crystal & space group & system & functional & remark & result & observed \\
\hline
NaNbO3 & R3m & +1.5% biaxial strain in the (0001) plane, other dimensions held & GW (G₀W₀@PBE) & - & computed smallest direct gap 5.077 eV & unstrained NaNbO3 (Pbcm): smallest direct gap 4.45 eV (295 K, spectroscopic ellipsometry) \\
orthorhombic HfZr2MoO8 & Pmm2 & - & GGA-PBE & - & hole mass (harmonic mean over directions) 2.019 m_e; largest spin moment on one atom 1.716 μB & - \\
trigonal Hf4Nb & P-3m1 & 1.5 GPa & AM05 & - & density of states within about 0.2 eV of the Fermi level 0.895 states/eV per atom & - \\
rhombohedral La2PbHfO6 & R-3 & - & GGA-PBEsol & doubtful; without LO-TO splitting & highest zone-center phonon frequency 656 cm-1 & - \\
tetragonal ZrS & P4/nmm & (001) in-plane biaxial strain of -0.75% & DFT-LDA & - & density of states within about 0.2 eV of the Fermi level 0.654 states/eV per atom; energy relative to the unstrained cell 2.291 meV/atom; mean in-plane stress, positive in tension -2.707 GPa & - \\
orthorhombic Er2CoO4 & Cmce & - & PBE+U & - & formation energy -3.1 eV/atom & - \\
hcp Re & P63/mmc & - & PW91 & doubtful & mean Fermi velocity 5.007 10⁵ m/s & - \\
hexagonal Cu2NiSe3 & P-6m2 & 6 GPa & rVV10 & - & computed band gap 0.0 eV & - \\
CoNiCuAl3 & Cmcm & at 6 GPa & r²SCAN & - & longest distance from Co to its first shell of neighbours 2.908 Å; change in volume -3.431 % & - \\
Cs6CoZnCl10 & I-42m & at 4.5 GPa & SCAN & - & net magnetic moment 0.2 μB/atom & - \\
tetragonal Hf2Mo3N5 & I4/mmm & - & MACE-MPA-0 (machine-learned potential) & - & volume 11 Å³/atom & - \\
rhombohedral Li2GeMoO6 & R-3 & 4 GPa & GGA-PBEsol & - & volume 9 Å³/atom & - \\
orthorhombic In5Al2PAs6 & Imm2 & (001) in-plane biaxial strain of -1.5% & GGA-PBEsol & - & lattice constant a 4.140 Å; lattice constant b 4.140 Å; lattice constant c 42.20 Å; density 5.088 g/cm³; mean distance to the nearest neighbour 2.546 Å; shortest distance from P to its first shell of neighbours 2.544 Å & - \\
tetragonal CdZnS2 & P-4m2 & (001) in-plane biaxial strain of +2.25% & HSE06@PBE & - & computed smallest direct gap 2.515 eV & - \\
tetragonal AuLi2AsTe4 & P-42m & - & DFT-LDA & - & density of states within about 0.2 eV of the Fermi level 0.436 states/eV per atom & - \\
rhombohedral MgCdSn2O6 & R3 & (0001) in-plane biaxial strain of +1% & GGA-PBE & - & hole mass (harmonic mean over directions) 2.392 m_e; energy relative to the unstrained cell 2.268 meV/atom; mean in-plane stress, positive in tension 3.078 GPa & - \\
tetragonal ScInAl2N4 & I-4 & (001) in-plane biaxial strain of +2% & GGA-PBE & without LO-TO splitting & highest zone-center phonon frequency 645 cm-1 & - \\
Ir2CoAl3 & C2/m & +2.4% uniaxial strain along [010], other dimensions held & r²SCAN & - & net magnetic moment 0.1 μB/atom & - \\
Ga5AlAs6 & C222 & - & GFN1-xTB (tight binding) & without LO-TO splitting & highest zone-center phonon frequency 321 cm-1 & - \\
orthorhombic Ta2NbSi6 & C222 & (100) in-plane biaxial strain of -0.8% & GGA-PBE & - & density of states within about 0.2 eV of the Fermi level 0.362 states/eV per atom; energy relative to the unstrained cell 2.887 meV/atom; mean in-plane stress, positive in tension -3.850 GPa & - \\
cuprite (Cu2O) & - & -2% uniaxial deformation along [110] & MACE-MPA-0 (machine-learned potential) & - & volume 13 Å³/atom & unstrained Cu2O (Pn-3m): volume 12.97 Å³/atom (diffraction) \\
trigonal Ru2CoAl3 & P-3m1 & - & GGA-PBE & - & resistivity times mean free path, ρλ (along c) 8.493 10⁻¹⁶ Ω m² & - \\
monoclinic HfTi5N6 & C2/m & (010)-plane biaxial strain: +1.6%, cell clamped out of plane & RPBE & - & density of states within about 0.4 eV of the Fermi level 0.460 states/eV per atom; energy relative to the unstrained cell 9.531 meV/atom; mean in-plane stress, positive in tension 8.883 GPa & - \\
AuCu3-type LaSn3 & - & +0.75% uniaxial deformation along [001] & PET-MAD-S 1.6 (machine-learned potential) & - & volume 27 Å³/atom & unstrained LaSn3 (Pm-3m): volume 27.34 Å³/atom (diffraction) \\